gallium monoarsenide | r2SCAN meta-GGA | atomic volume 23 A^3/atom; vs expt.: volume 22.59 Å³/atom (diffraction)
trigonal Mg$_2$Y$_2$LuIn in P$\bar{3}$m1, biaxially strained by +0.75% in the (0001) plane | BLYP | atomic volume 28 A^3/atom